At the GGA-PBE level, AlGaInP3 (010) in Cm (film 3.9 angstroms in thickness) shows an ionization potential (IP) of 5.66 eV. According to GGA-PBEsol, ordered Ga0.5Al0.5P (11-20) in P3m1 (film 7.7 angstroms in thickness) has an ionization potential (IP) of 5.71 eV. At the HSEsol level, GeO4Zr (100) in I-4m2 (film 5.8 angstroms in thickness) shows an ionization potential (IP) of 7.61 eV. According to GGA-PBE, an ultrathin sheet of 3R-S2W (1 layer thick) has an ionization potential (IP) of 5.57 eV. When S2W (R3m) is measured, the ionisation energy is 5.74 eV (film, 1 layer). At the RPBE level, the (11-20) surface of Zn2SSe in R3m (3.9 Å film) shows an ionization potential (IP) of 5.80 eV. At the RPBE+D3 level, EuGe2-type Ge2Sr (11-20) (film 4.1 angstroms in thickness) shows an ionization potential (IP) of 3.47 eV. According to GGA-PBEsol, 3C-GaP (110) (film 11.5 angstroms in thickness) has an ionization potential (IP) of 5.31 eV. Measurements on it find an ionisation energy of 5.95 eV ((110) face). At the GGA-PBE level, zinc-blende BP (110) in F-43m (film 6.4 angstroms in thickness) shows an ionization potential (IP) of 5.77 eV. At the GGA-PBEsol level, C3Cd2MgN6 (010) in C2/m (film 15.5 angstroms in thickness) shows an ionization potential (IP) of 4.95 eV. At the PBEsol+D3(BJ) level, the (11-20) surface of AlBN2 in P3m1 (7.1 Å film) shows an ionization potential (IP) of 5.01 eV. According to GGA-PBEsol, a (101) film of ZrO2 (about 15 Å thick, with S for the outermost O) has an ionization potential (IP) of 7.08 eV. At the GGA-PBEsol level, AlO4Ta (100) in C2/m (film 5.8 angstroms in thickness) shows an ionization potential (IP) of 7.68 eV. At the r2SCAN+D3(BJ) level, a sheet of rhombohedral Sb2Se3 in R-3m (2 layers) shows an ionization potential (IP) of 5.34 eV. Experiment gives Sb2Se3 (orthorhombic, Pbnm setting, Pnma) an ionisation energy of 5.13 eV ((100) face, XPS valence band edge and secondary electron cut-off). At the DFT-LDA level, CuPt-ordered In0.5Ga0.5P (11-20) in R3m (film 4.0 angstroms in thickness) shows an ionization potential (IP) of 5.69 eV. According to HSE06@PBE, a sheet of Sn3S2Se4 in C2/m (1 layer) has an ionization potential (IP) of 6.45 eV. According to DFT-LDA, the (100) surface of Ag2S in P43212 (4.5 Å film) has an ionization potential (IP) of 5.23 eV. According to PBE+D3(BJ), wurtzite AlN (10-10) in P63mc (film 13.5 angstroms in thickness) has an ionization potential (IP) of 5.64 eV. When AlN (P63mc) is measured, the ionisation energy is 9.5 eV (air-exposed epitaxial film, unchanged after sputter and anneal, synchrotron ARUPS). According to HSE, InSe2Tl (101) in I4/mcm (film 5.1 angstroms in thickness) has an ionization potential (IP) of 5.67 eV. According to PBE+D3(BJ), an ultrathin sheet of IPZr in P3m1 (thickness of 2 layers) (remark: doubtful) has an ionization potential (IP) of 6.40 eV. At the r2SCAN+D3(BJ) level, an ultrathin sheet of orpiment (As2S3) (1 layer thick) shows an ionization potential (IP) of 6.14 eV. According to AM05, a thin (001)-oriented layer of AlN3Sc2 (~13 Å thick, outermost Sc replaced by In) has an ionization potential (IP) of 3.30 eV. According to PBE+D3, hexagonal Li3P (11-20) in P63/mmc (film 6.3 angstroms in thickness) has an ionization potential (IP) of 4.19 eV. According to HSE06@PBE, an ultrathin sheet of GeS2 in P42/nmc (thickness of 3 layers) has an ionization potential (IP) of 6.34 eV. At the r2SCAN+D4 level, an ultrathin sheet of monoclinic InSe (thickness of 2 layers) shows an ionization potential (IP) of 5.64 eV. According to WC, diamond cubic Si (111) (H-capped slab of thickness 9.4 Å) has an ionization potential (IP) of 4.82 eV. According to GGA-PBE, scheelite GeHfO4 (001) (film 7.9 angstroms in thickness) has an ionization potential (IP) of 7.52 eV. At the HSE06@PBE level, an ultrathin sheet of ordered Sn0.5Ge0.5S0.5Se0.5 in P21/m (thickness of 2 layers) shows an ionization potential (IP) of 4.94 eV. At the WC level, the (11-20) surface of Ga3AlN4 in P3m1 (4.8 Å film) shows an ionization potential (IP) of 5.57 eV. According to GGA-PBE, hexagonal O3W (11-20) in P6/mmm (film 8.7 angstroms in thickness) has an ionization potential (IP) of 6.89 eV. At the HSE level, GeN4Si2 (010) in P21/m (film 7.4 angstroms in thickness) shows an ionization potential (IP) of 6.67 eV. At the PBE+D3(BJ) level, cubic AsB (110) in F-43m (film 15.3 angstroms in thickness) shows an ionization potential (IP) of 4.95 eV. According to DFT-LDA, ordered Al0.5Ga0.5As (100) in P-4m2 (film 18.3 angstroms in thickness) has an ionization potential (IP) of 5.18 eV.